DFT results

magnesium cadmium oxide (MgCd2O3) [P3m1]
functional: HSE
calculated direct gap E_g,dir: 1.189 eV

alpha-Y2Si2O7 [P-1]
functional: B3PW91
calculated direct gap E_g,dir: 6.988 eV

Cd2GeSiN4 [I-42m], -1.5% biaxial strain parallel to (001)
functional: HSE
calculated direct gap E_g,dir: 1.976 eV

aluminum oxide (AlO) [Imm2]
functional: PBE0
calculated direct gap E_g,dir: 4.052 eV

Sr2Ag2PSb [P-6m2], pressure: 1.5 GPa
functional: r²SCAN
remark: doubtful: the gap is so narrow that the bands may be crossed or inverted
calculated direct gap E_g,dir: 0.034 eV

rubidium potassium copper phosphide (RbK2Cu3P2) [R-3m]
functional: LDA
calculated direct gap E_g,dir: 1.240 eV

YAuO2 [P63/mmc]
functional: LDA
calculated direct gap E_g,dir: 2.583 eV

calcium yttrium oxide (CaY2O4) [Fd-3m], same cell size and shape as CaLa2O4
functional: PBEsol+SOC
calculated direct gap E_g,dir: 3.536 eV

Sr2FeCuO4 [C2/m], at 1.5 GPa
functional: HSE
calculated direct gap E_g,dir: 2.685 eV
largest local magnetic moment (spin contribution): 2.643 μB

K2SI3Br3 [Fmm2], +1.6% biaxial strain in the (001) plane
functional: HSE
calculated direct gap E_g,dir: 1.863 eV

UCu2P2O10 [C2/m]
functional: HISS
calculated direct gap E_g,dir: 5.099 eV
hole effective mass m_h* harmonically averaged over directions: 1.683 mₑ
largest local magnetic moment (spin contribution): 0.810 μB

RhTeCl [C2/m], [001]–[010] shear strain: +3.6%
functional: HSE06+D3
calculated direct gap E_g,dir: 1.789 eV
hole effective mass m_h* harmonically averaged over directions: 1.441 mₑ
ΔE vs. the undeformed cell: 3.028 meV per atom
shear component of the stress tensor: 1.153 GPa
observed: unstrained RhTeCl (C2/m): band gap 0.7 eV (295 K, transmission EELS excitation onset)

strontium oxide (SrO2) [I4/mmm], [100] axis strained uniaxially by +2%
functional: r2SCAN+SOC
calculated direct gap E_g,dir: 3.394 eV

Cs3Ag2Cl3IBr [I-4m2]
functional: r²SCAN
calculated direct gap E_g,dir: 3.120 eV

SrC4O4 [I4_1/amd], same cell size and shape as CaC4O4
functional: HSE
calculated direct gap E_g,dir: 5.465 eV

TePCl [P3m1]
functional: DD-PBE0
calculated direct gap E_g,dir: 1.416 eV